{"compound": "W2ScCuO8", "space_group": "C2/c, #15", "method": "DFT-r2SCAN", "remark": "doubtful: it includes the strain energy of another functional's geometry", "E_form [eV atom⁻¹]": -2.44}
{"compound": "tantalum digermanide", "space_group": "P6_222, #180", "system": "(0001) surface, 9.0 Å film", "method": "DFT-PBEsol", "density of states within about 0.2 eV of the Fermi energy [states/eV per atom]": 0.807}
{"compound": "Sb4SSeTe4", "space_group": "Pm, #6", "method": "PET-OMat-S+D3(BJ) (machine-learned potential)", "compression modulus [GPa]": 33}
{"compound": "1T-tantalum(IV) sulfide", "space_group": "P-3m1, #164", "system": "2D sheet, 2 layers", "method": "DFT-r2SCAN", "density of states within about 0.2 eV of the Fermi energy [states/eV per atom]": 0.471}
{"compound": "SnGeSi6O16", "space_group": "C2, #5", "system": "neutral oxygen monovacancy (site 2 of 8), 24-atom cell, from the pure elements", "method": "SevenNet-l3i5 (machine-learned potential)", "E_f [eV]": 5.07}
{"compound": "AlGaO3", "space_group": "R32, #155", "method": "DFT-PBEsol", "static dielectric constant": 12.7}
{"compound": "MoW2Te3Se3", "system": "2D sheet", "method": "HSE03", "calculated Eg [eV]": 1.68}
{"compound": "lacunar spinel GaV4S8", "space_group": "F-43m, #216", "method": "DFT-PBE", "remark": "doubtful", "density of states within about 0.4 eV of the Fermi energy [states/eV per atom]": 0.400}
{"compound": "Pb4SSeTe2", "space_group": "C2/m, #12", "method": "DFT-PBEsol", "cell parameter a [Å]": 14.57, "b-axis lattice constant [Å]": 4.400, "unit-cell parameter c [Å]": 7.619, "theoretical density [g/cm³]": 8.252, "average nearest-neighbor distance [Å]": 3.049, "β (conventional cell) [deg]": 100.0}
{"compound": "MgC4H4O4", "space_group": "C2, #5", "system": "neutral hydrogen self-interstitial, 26-atom cell", "method": "DFT-PBEsol", "net spin magnetic moment per cell [μ_B]": 1, "maximum atom-resolved spin moment [μ_B]": 0.338}
{"compound": "WTaC", "space_group": "P3m1, #156", "system": "substitutional oxygen impurity at the carbon site, 1 in 9", "method": "SCAN", "remark": "doubtful: it includes the strain energy of another functional's geometry", "substitutional energy [eV]": -0.20}
{"compound": "Ta2LiNaO6", "space_group": "R3, #146", "method": "DFT (LDA)", "average volume per atom [Å³ per atom]": 11.0}
{"compound": "AlGa2P2As", "space_group": "Cm, #8", "system": "(010) surface, 7.8 Å film", "method": "DFT-PBEsol", "EA [eV]": 4.27}
{"compound": "Nb2W3", "space_group": "I4/mmm", "system": "neutral W vacancy (next to 4 Nb and 4 W), 25-atom cell, W-rich", "method": "DFT (LDA)", "remark": "doubtful: it includes the strain energy of another functional's geometry", "E_f [eV]": 3.99}
{"compound": "CaF2-type Ga2Pt", "system": "substitutional gold impurity at the platinum site, 1 in 8", "method": "DFT-r2SCAN", "remark": "doubtful", "density of states within about 0.4 eV of the Fermi energy [states/eV per atom]": 0.405}
{"compound": "SnCu2Au", "space_group": "Cmcm, #63", "system": "(110) surface, 10.0 Å film", "method": "PET-OMAD-S (machine-learned potential)", "surface energy σ [J m⁻²]": 0.67}
{"compound": "RbBSe3", "space_group": "P21/c", "method": "DFT-r2SCAN", "hole conductivity effective mass (directional harmonic mean) [mₑ]": 1.200}
{"compound": "wurtzite mercuric selenide", "space_group": "P6_3mc, #186", "system": "(11-20) surface, 10.9 Å film", "method": "DFT-PBEsol", "EA [eV]": 4.84}
{"compound": "Al2CuTi", "space_group": "Pmn2_1, #31", "system": "(100) surface, 6.2 Å film", "method": "DFT-PBEsol", "density of states within about 0.2 eV of the Fermi energy [states/eV per atom]": 0.673}
{"compound": "Zn4Mg2S3Te3", "space_group": "Cm, #8", "method": "PET-OMat-S+D3(BJ) (machine-learned potential)", "average volume per atom [Å³ per atom]": 24.8}
{"compound": "Tl6Sb5Bi", "space_group": "P-4m2, #115", "system": "substitutional lead impurity at the thallium site (site 2 of 3), 1 in 12", "method": "PET-OMAD-S (machine-learned potential)", "substitutional energy [eV]": 0.04}
{"compound": "Ru2CaPbO6", "space_group": "I-42m, #121", "method": "DFT (LDA)", "magnetic moment per atom [μB/atom]": 0.23}
{"compound": "In5P2AsSb2", "space_group": "R3m, #160", "system": "(11-20) surface, 6.5 Å film", "method": "DFT-r2SCAN", "EA [eV]": 4.41}
{"compound": "monoclinic sodium nickelate", "method": "DFT-PBEsol", "cell parameter a [Å]": 5.341, "b-axis lattice constant [Å]": 2.839, "unit-cell parameter c [Å]": 5.516, "theoretical density [g/cm³]": 4.823, "average nearest-neighbor distance [Å]": 2.004, "β (conventional cell) [deg]": 110.6, "measured": "a = 5.319, b = 2.845, c = 5.583 Å (Rietveld refinement of powder X-ray and neutron diffraction, on the paper's own axes), density = 4.72 g/cm³ (monoclinic low-temperature form)"}